Simulation summary

Q: What does PBE+U give for Na5MnO5 in C2/c (spins alternating (001) planes)?
A: The net magnetic moment μ is 0.00 μ_B/atom.

Task: estimate the PET-OMAD-S (machine-learned potential) result for cubic cesium antimonide in Fm3̄m, no. 225.
Answer: V/N 45.8 Å3/atom

Task: estimate the DFT (PBEsol) result for AlGaP₂ in Pmn2₁, no. 31 (remark: doubtful).
Answer: electron band mass 0.34 m0

Task: estimate the DFT (PBE) result for MgZnO2 in P3m1 (+2.4% uniaxial strain along [0001]).
Answer: E_strained − E_unstrained 2.639 meV atom⁻¹ and longitudinal stress in uniaxial tension (+) or compression (−) 3.158 GPa

Q: What does PET-OMAD-S (machine-learned potential) give for Ga5As4Sb in I-4m2?
A: The B0 is 59 GPa.

Q: What does MACE-MPA-0+D3(BJ) (machine-learned potential) give for TiHfSr₂O₆ in I4/m, no. 87 (remark: without LO-TO splitting)?
A: The highest optical phonon frequency at Γ is 815 1/cm.

Task: estimate the PET-OMat-S+D3(BJ) (machine-learned potential) result for 2H-aluminum phosphide (+3% uniaxial strain along [1-100]).
Answer: V/N 20.5 Å3/atom

Q: What does MACE-MPA-0 (machine-learned potential) give for TaCuRbN₂ in P4̄m2, no. 115?
A: The elastic constant C44 is 6.33 GPa.

Task: estimate the DFT (r2SCAN) result for In₂CaLi in F4̄3m, no. 216 (remark: doubtful: it includes the strain energy of another functional's geometry).
Answer: formation enthalpy -0.35 eV atom⁻¹

Task: estimate the rVV10 result for Sn₂AsBr in Amm2, no. 38.
Answer: formation enthalpy -0.29 eV atom⁻¹

Q: What does DFT (PBEsol) give for ScLaSi₂O₇ in C2, no. 5 (at 4 GPa)?
A: The maximum distance from La to its first-shell neighbors is 2.566 Å and the volume change is -2.957 %.

Q: What does DFT (PBE) give for MoNbTi₂C₄ in R3m, no. 160?
A: The DOS near EF (about ±0.2 eV) is 0.392 states/eV per atom.

Q: What does rSCAN give for Al₅Ga₃As₈ in P3m1, no. 156 (+1.2% biaxial strain in the (11-20) plane)?
A: The calculated band gap is 1.25 eV.

Q: What does GW (G₀W₀@PBE) give for BaI2 in Fm-3m?
A: The calculated smallest direct gap is 5.463 eV.

Task: estimate the DFT (PBE) result for CoPdF4 in Cmmm.
Answer: largest on-site spin moment 2.580 μ_B

Task: estimate the DFT (r2SCAN) result for Ba3SrTa2O9 in P63/mmc (-2.4% biaxial strain in the (10-10) plane).
Answer: c-axis lattice parameter 15.51 Å, D_calc 6.864 g/cm^3, average nearest-neighbour interatomic distance 2.152 Å, shortest Ba nearest-neighbour distance 2.757 Å and maximum distance from Ba to its first-shell neighbors 3.137 Å
Experimentally, unstrained Ba3SrTa2O9 (P63/mmc) has a = 6.079, c = 15.32 Å (diffraction).

Q: What does MACE-MPA-0 (machine-learned potential) give for AlW7 in Cmmm?
A: The lowest zone-centre optic mode frequency (negative when imaginary) is 38.19 1/cm.

Task: estimate the DFT (PBE) result for Cd₅Se₂Te₃ in I4̄m2, no. 119 (at 4 GPa).
Answer: electron band mass 0.06 m0

Task: estimate the RPBE result for a 2D slab of Sn₂SO (+2% biaxial strain in its plane) (remark: doubtful).
Answer: ionization energy 5.10 eV

Q: What does DFT (PBEsol) give for GaFe₃Mo₃Ge in Pm, no. 6 (on the lattice of Mo3Fe3SnGe)?
A: The calculated band gap is 0.00 eV.

Q: What does DFT (PBE) give for CdPbO2 in P4mm (remark: doubtful: it includes the strain energy of another functional's geometry)?
A: The formation enthalpy is -0.89 eV atom⁻¹.

Q: What does DFT (r2SCAN) give for AlSc₅N₆ in C2/m, no. 12?
A: The V/N is 10.9 Å3/atom.

Q: What does DFT (PBE) give for BaSrTa2O6 in Amm2?
A: The DOS near EF (about ±0.2 eV) is 0.243 states/eV per atom.

Task: estimate the DFT (r2SCAN) result for LaLuSc2O6 in P-3m1 (+1% biaxial strain in the (0001) plane).
Answer: a-axis lattice constant 3.677 Å, c-axis lattice parameter 12.19 Å, D_calc 5.815 g/cm^3, average nearest-neighbour interatomic distance 2.114 Å, shortest Sc nearest-neighbour distance 2.018 Å and maximum distance from Sc to its first-shell neighbors 2.123 Å

Q: What does DFT (PBEsol) give for a sheet of WTe2?
A: The electron affinity χ is 3.54 eV.

Task: estimate the SCAN result for yttrium niobate (YNbO₄) in P4̄m2, no. 115 (remark: doubtful).
Answer: orientationally averaged effective hole mass (harmonic average) 1.402 m0

Q: What does DFT (PBE) give for α-tin in Fd3̄m, no. 227 (remark: without LO-TO splitting)?
A: The highest optical phonon frequency at Γ is 173 1/cm.
When Sn (diamond cubic (alpha-Sn), Fd-3m) is measured, the highest zone-centre phonon is 198 cm⁻¹ (film, 300 K, Raman spectroscopy).

Q: What does r2SCAN+rVV10 give for PbMg₄Si in R3m, no. 160?
A: The DOS near EF (about ±0.2 eV) is 0.304 states/eV per atom.

Task: estimate the PW91 result for W3Mo in C2/m (Immm order).
Answer: DOS near EF (about ±0.4 eV) 0.530 states/eV per atom and energy relative to the ordered P2/m structure -2.324 meV atom⁻¹

Q: What does MACE-MPA-0+D3(BJ) (machine-learned potential) give for TiHfPb₂O₆ in P4mm, no. 99?
A: The elastic constant C11 is 252.7 GPa, the elastic constant C12 is 83.63 GPa, the elastic constant C13 is 86.05 GPa, the elastic constant C33 is 144.4 GPa and the elastic constant C44 is -50.46 GPa.

Task: estimate the HSE06@PBE result for YAlO3 in Imma.
Answer: calculated smallest direct gap 6.299 eV

Q: What does HSE06@PBE give for WMoS2Se2 in P-3m1 (+0.5% uniaxial strain along [1-100])?
A: The calculated band gap is 0.87 eV.
Measurements on WMoS2Se2 (alloy, P63/mmc) find an optical gap of 1.74 eV (nanostructure, UV-Vis absorbance).